At the DFT-PBE level, Mo substituting for Nb in Ba3SrNb2O9 in P-3m1 (1 in 4) shows a lattice constant a of 5.985 Å, a lattice constant c of 7.715 Å, a mean distance from the doped site to its 3 nearest neighbours of 1.887 Å and a change in volume per atom of -0.896 %.

At the PBE+D3(BJ) level, As incorporated on the Se sublattice (As$_\text{Se}$) (site 3 of 6) in trigonal W$_{3}$MoS$_{2}$Se$_{6}$ in No. 156 (x_As = 16.7%) shows a lattice constant a of 3.230 Å, a lattice constant c of 25.15 Å, a mean distance from the doped site to its 3 nearest neighbours of 2.585 Å and a change in volume per atom of -1.287 %.

At the DFT-PBE level, Al incorporated on the Ge sublattice (Al$_\text{Ge}$) (4-fold site) in γ-germanium nitride (1 of 12 replaced) shows a lattice constant a of 8.316 Å, a mean distance from the doped site to its 4 nearest neighbours of 1.925 Å and a change in volume per atom of 0.151 %.

At the DFT-PBE level, orthorhombic W$_{2}$TiVO$_{8}$ in No. 71 (remark: not the ground state) shows a lattice constant a of 5.761 Å, a lattice constant b of 6.646 Å and a lattice constant c of 6.859 Å.

According to DFT (r2SCAN), Zn incorporated on the Si sublattice (Zn$_\text{Si}$) in cubic Co$_{3}$NiSi$_{8}$ in No. 221 (1 of 16 replaced) has a lattice constant a of 5.341 Å, a mean distance from the doped site to its 4 nearest neighbours of 2.380 Å and a change in volume per atom of 1.057 %.

According to DFT-PBEsol, rock-salt InN in Fm-3m has a lattice constant a of 4.641 Å, a density of 8.561 g/cm³, a mean distance to the nearest neighbour of 2.320 Å and a mean distance from In to its 6 nearest neighbours of 2.320 Å. In experiments on InN (wurtzite, P63mc), the density is 6810 kg/m³ (300 K).

At the DFT-PBE level, cubic AgPb in No. 221 shows a lattice constant a of 3.661 Å.

At the DFT-PBE level, Cl substituting for S (site 2 of 2) in Sn2S3Te in Ima2 (8.33% Cl) shows a lattice constant a of 7.905 Å, a lattice constant b of 10.80 Å, a lattice constant c of 7.618 Å, a mean distance from the doped site to its 3 nearest neighbours of 2.850 Å and a change in volume per atom of 1.309 %.

According to DFT (r2SCAN), orthorhombic HfSnS$_{4}$ in No. 74 has a lattice constant a of 7.295 Å, a lattice constant b of 7.346 Å, a lattice constant c of 10.51 Å, a density of 5.018 g/cm³, a mean distance to the nearest neighbour of 2.550 Å and a shortest distance between two atoms of 2.541 Å.

According to PBE+D3(BJ), rhombohedral Sb$_{2}$Se$_{2}$Te in No. 160 has a lattice constant a of 4.101 Å, a lattice constant c of 28.55 Å, a density of 6.338 g/cm³, a mean distance to the nearest neighbour of 2.904 Å and a mean spacing of the layers of 9.516 Å. As measured, it has a = 4.112, c = 29.495 Å (diffraction).

According to PBE+D3(BJ), hexagonal VNbSe$_{4}$ in No. 187 has a lattice constant a of 3.372 Å and a lattice constant c of 12.00 Å.

At the DFT-PBE level, Pb substituting for Ge (site 3 of 3) in ZrCo6Ge6 in P-31m (1 in 18) shows a lattice constant a of 5.098 Å, a lattice constant c of 7.841 Å, a mean distance from the doped site to its 6 nearest neighbours of 2.581 Å and a change in volume per atom of 2.170 %.

According to DFT-PBE, hexagonal Zr$_{2}$TaNbN$_{4}$ in No. 187 has a lattice constant a of 3.068 Å and a lattice constant c of 11.16 Å.

According to DFT-PBEsol, tetragonal ordered Sn$_{0.5}$Ge$_{0.5}$S$_{2}$ in No. 82 has a lattice constant a of 5.694 Å and a lattice constant c of 9.410 Å.

According to DFT (r2SCAN), rock salt rubidium bromide in No. 225 has a lattice constant a of 6.927 Å, a density of 3.305 g/cm³, a mean distance to the nearest neighbour of 3.463 Å and a shortest distance between two atoms of 3.463 Å. In the lab, it shows a = 6.85 Å (rock-salt, 298 K) and a density of 3.35 g/cm³ (cubic, 298 K).

At the DFT-PBEsol level, B substituting for Si in HfSiO4 in F-43m (1 in 4) shows a lattice constant a of 8.139 Å, a mean distance from the doped site to its 4 nearest neighbours of 1.461 Å and a change in volume per atom of -3.857 %.

According to DFT-PBEsol, MgCoNi2C in P4/mmm has a lattice constant a of 3.791 Å, a lattice constant c of 3.682 Å, a density of 6.671 g/cm³, a mean distance to the nearest neighbour of 2.023 Å and a mean distance from Co to its 2 nearest neighbours of 1.841 Å.

According to DFT-PBE, Cd2Zn3Se2Te3 in R3m has a lattice constant a of 4.371 Å, a lattice constant c of 53.74 Å, a density of 5.389 g/cm³, a mean distance to the nearest neighbour of 2.616 Å and a shortest distance between two atoms of 2.477 Å.

At the DFT-PBEsol level, α-quartz SiO2 in P3121 shows a lattice constant a of 4.947 Å and a lattice constant c of 5.440 Å. When SiO2 (P3121) is measured, a = 4.9, c = 5.39 Å (α quartz, 298 K).

According to DFT (r2SCAN), Nb substituting for Mo in wulfenite (PbMoO4) in I41/a (1 in 4) has a lattice constant a of 5.424 Å, a lattice constant c of 11.85 Å, a mean distance from the doped site to its 4 nearest neighbours of 1.867 Å and a change in volume per atom of -2.902 %.

At the DFT-PBE level, Sc substituting for Al (site 1 of 3) in GaAl3N4 in Pmc21 (1 in 12) shows a lattice constant a of 3.177 Å, a lattice constant b of 11.01 Å, a lattice constant c of 5.098 Å, a mean distance from the doped site to its 4 nearest neighbours of 2.060 Å and a change in volume per atom of 2.137 %.

According to DFT-PBEsol, Cd substituting for Al in GaAlNAs in P3m1 (under -1% of biaxial strain in the (0001) plane (on the ordered crystal's own axes), 1 in 9) has a lattice constant a of 3.525 Å, a lattice constant c of 6.094 Å, a mean distance from the doped site to its nearest neighbour of 2.162 Å and a change in volume per atom of 1.396 %.

According to r2SCAN+D3(BJ), orthorhombic ordered W$_{0.75}$Mo$_{0.25}$S$_{2}$ in No. 25 has a lattice constant a of 3.169 Å, a lattice constant b of 12.38 Å and a lattice constant c of 5.490 Å.

At the DFT (r2SCAN) level, cubic Hf3N4 in I-43d shows a lattice constant a of 6.684 Å. Experiment gives Hf3N4 (I-43d) a = 6.701 Å (powder X-ray diffraction).